Computed values

When PbZn3Se2Te2 (space group Cm, #8) is calculated with DFT (PBEsol), the enthalpy of formation is -0.3 eV per atom. When Ba4PBiO (space group I4mm) (+2.25% shear strain between [100] and [001]) is calculated with HSE06 hybrid DFT, the lowest optical phonon frequency at Γ (imaginary shown as negative) is 32.53 1/cm. When BeCu2Cl4 (space group I-42m, #121) (16 GPa) is calculated with HSE06 hybrid DFT, the calculated bandgap energy is 4.5 eV. We ran optB88-vdW on Sc2HfN (space group Immm, #71) and found that its density of electronic states g(E) within roughly 0.2 eV on either side of the Fermi level is 0.835 states/eV per atom and its Fermi velocity averaged over the Fermi surface is 2.708 10⁵ m/s. When Ba4As9P3 (space group P1) is calculated with DFT-LDA (remark: doubtful: it includes the strain energy of another functional's geometry), the alloy formation enthalpy from the P21/c parent compounds BaP3 and BaAs3 is 0.764 meV/atom. When CuPd2Sn (space group Fm-3m, #225) is calculated with PET-OMat-S (machine-learned potential), the lowest optical phonon frequency at Γ (imaginary shown as negative) is 115.2 1/cm. When ordered Zr0.5Ti0.5Te2 (space group P2/m, #10) (1.5 GPa) is calculated with rVV10, the calculated bandgap energy is 0.0 eV. When Hf2NS (space group P63/mmc, #194) is calculated with SevenNet-0 (machine-learned potential), the Voigt–Reuss–Hill shear modulus is 66.25 GPa, the VRH Young's modulus is 174.9 GPa, the stiffness matrix element C11 is 250.9 GPa, the stiffness matrix element C12 is 104.5 GPa, the stiffness matrix element C13 is 121.4 GPa and the stiffness matrix element C33 is 263.5 GPa. When AuPdSn (space group P4/nmm, #129) is calculated with vdW-DF-C09, the enthalpy of formation is -0.3 eV per atom. We ran HSEsol on Ru5Ni (space group P-6m2) (at 20 GPa) and found that its density of electronic states g(E) within roughly 0.2 eV on either side of the Fermi level is 0.620 states/eV per atom. When Ag2HgSnS3Se (space group Cm, #8) (+2% [010] uniaxial strain) is calculated with HSE06 hybrid DFT, the calculated bandgap energy is 0.9 eV. When Fe2CoPtNi2 (space group P4mm) (-0.8% biaxial strain in the (110) plane) is calculated with mTASK, the net magnetic moment μ is 1.7 μB/atom. When LiVCoAl (space group F-43m, #216) (biaxially strained by -2.4% in the (001) plane) is calculated with HSE06 hybrid DFT, the cell volume per atom is 11 A^3/atom. We ran DFT (PBEsol) on AlBNP (space group Pmm2) (-2% biaxial strain in the (010) plane) and found that its lowest optical phonon frequency at Γ (imaginary shown as negative) is 271.0 1/cm. We ran PET-OMat-S (machine-learned potential) on Ti4Pt4Pb3Si (space group Pmm2, #25) and found that its Voigt–Reuss–Hill shear modulus is 52.23 GPa, its VRH Young's modulus is 138.8 GPa, its νH is 0.328, its longitudinal wave velocity of the polycrystalline aggregate is 4.279 km s⁻¹, its transverse elastic wave velocity in the polycrystal is 2.163 km s⁻¹ and its elastic Debye temperature θD is 265.6 K. We ran GFN1-xTB (tight binding) on ordered Ga0.25Al0.75As (space group P3m1, #156) and found that its cell volume per atom is 22 A^3/atom. We ran r2SCAN meta-GGA on TaNiCoCu3 (space group R3m, #160) and found that its density of electronic states g(E) within roughly 0.4 eV on either side of the Fermi level is 0.704 states/eV per atom, its highest zone-center phonon frequency of the computed cell is 429.2 1/cm and its alloy formation enthalpy from the F-43m parent compounds TaNiCu4 and TaNiCo4 is 72.89 meV/atom. We ran r²SCAN+rVV10 on MoP (space group Cmcm) (on the lattice of CrP) and found that its density of electronic states g(E) within roughly 0.2 eV on either side of the Fermi level is 0.433 states/eV per atom and its Fermi velocity averaged over the Fermi surface is 6.307 10⁵ m/s. We ran DFT-LDA on B19 MoRh (space group Pmma, #51) and found that its cell volume per atom is 14 A^3/atom. We ran WC on AuCuS (space group Cmcm, #63) (in the unit cell of AgCuS) (remark: doubtful: it relaxed to a cell whose proportions differ from the given one's by over 8%) and found that its calculated bandgap energy is 0.2 eV. When MnIrCoSi (space group F-43m, #216) (12 GPa) is calculated with r2SCAN meta-GGA, the cell volume per atom is 12 A^3/atom. We ran optB88-vdW on Zr2V3Ir (space group R-3m) and found that its cell volume per atom is 17 A^3/atom. When ScBi3S6 (space group R-3) is calculated with GW (G0W0 from HSE06), the calculated bandgap energy is 2.6 eV. We ran MACE-MPA-0 (machine-learned potential) on LaGaOSeS (space group P21/m, #11) and found that its enthalpy of formation is -1.9 eV per atom. When ZnB2O4 (space group C2/c, #15) is calculated with DFT-LDA, the hole effective mass mh* harmonically averaged over directions is 2.172 m0. When Ga4AlAs3Sb2 (space group R3m, #160) (+2.4% biaxial strain in (10-10), no Poisson relaxation) is calculated with HSE06 hybrid DFT, the E_strained − E_unstrained is 14.14 meV/atom and the mean biaxial stress (tension positive) is 3.420 GPa. Measurements on unstrained Ag (P63/mmc) find a volume of 17.81 Å³/atom (diffraction). When hcp Ag (space group P63/mmc, #194) (biaxially strained by -1% in the (11-20) plane) is calculated with HSE06 hybrid DFT, the cell volume per atom is 18 A^3/atom. Experiment gives unstrained AlAs (F-43m) a band gap of 2.16 eV. When AlAs (biaxially strained by -1% in the (111) plane) is calculated with DSH, the calculated bandgap energy is 2.3 eV. When HfInTe2 (space group R-3m) is calculated with SevenNet-l3i5 (machine-learned potential), the stiffness matrix element C44 is 2.32 GPa and the νH is 0.293. We ran DFT (PBEsol) on GaPbO3 (space group P-31m) and found that its lowest optical phonon frequency at Γ (imaginary shown as negative) is 52.09 1/cm. We ran SevenNet-l3i5 (machine-learned potential) on MgAs2O6 (space group P-31m, #162) (-0.8% [11-20] uniaxial strain) and found that its cell volume per atom is 10 A^3/atom. When TiWAl (space group I4mm) is calculated with r2SCAN meta-GGA, the cell volume per atom is 16 A^3/atom.